Computed values

[MACE-MPA-0 (machine-learned potential)] PtInSi (P4/nmm), +0.75% uniaxial strain along [110]: energy relative to the unstrained cell = 0.224 meV/atom, uniaxial stress, positive in tension = 0.503 GPa
[PET-OMAD-S+D3(BJ) (machine-learned potential)] K2Li2HfSe4 (C2/m): formation energy = -1.35 eV per atom
[DFT (PBEsol)] KPH (P1), -1.5% uniaxial strain along [100]: longest distance from K to its first shell of neighbours = 2.697 Å, mean transverse strain = 0.217 %
[PBEsol+D3(BJ)] H3PSe4 (Cm): calculated smallest direct gap = 2.030 eV
[r2SCAN+rVV10] TiMo3Se2Te6 (P3m1), (0001) plane strained biaxially by -0.5%: density of states within about 0.4 eV of the Fermi level = 0.245 states/eV per atom, energy relative to the unstrained cell = 0.739 meV/atom, mean in-plane stress, positive in tension = -0.801 GPa
[PBEsol+DMFT] Hf2Ti2BiSb (I4mm): largest lasting moment of a d shell in the paramagnet = 0.261 μB, largest instantaneous moment of a d shell = 1.673 μB, mass enhancement of the quasiparticles = 1.233
[HSE03] PbFI, sheet: electron affinity = 4.07 eV
[HSE06 hybrid DFT] Ga4AlAs2Sb3 (Imm2): calculated band gap = 0.84 eV
[MACE-MPA-0 (machine-learned potential)] Sc4NiPd2Zn (R-3m) (remark: without LO-TO splitting): highest zone-center phonon = 204 cm⁻¹
[OFR2] AuSnSb (F-43m): volume = 25.4 Å³ per atom
[MACE-MPA-0 (machine-learned potential)] SrCaPb2Se4 (Imma) (remark: without LO-TO splitting): highest zone-center phonon = 169 cm⁻¹
[DFT (PBEsol)] orthorhombic BeSiN2 (Pna21), +1.5% biaxial strain in the (001) plane: volume = 8.6 Å³ per atom; vs experiment: unstrained BeSiN2 (Pna21): volume 8.36 Å³/atom (diffraction)
[DFT (PBEsol)] Y2Cu2Se (P-6m2): volume = 20.8 Å³ per atom
[DFT-LDA] MnCoB2 (Pmc2_1), P = 2 GPa: magnetic moment = 0.30 μB per atom; vs experiment: Co0.5Mn0.5B (alloy, Pnma) at ambient pressure: saturation moment per atom 0.4245 μB (VSM)
[DFT (PBEsol)] BaVO3 (Cmmm): density of states within about 0.4 eV of the Fermi level = 0.371 states/eV per atom, shear modulus (Hill average) = 121.1 GPa, Young's modulus (Hill average) = 300.4 GPa, Poisson's ratio (Hill average) = 0.240, longitudinal speed of sound in a polycrystal = 7.304 km/s, transverse speed of sound in a polycrystal = 4.272 km/s
[DFT (PBEsol)] Rb2SnClBr5 (I4mm): volume = 32.6 Å³ per atom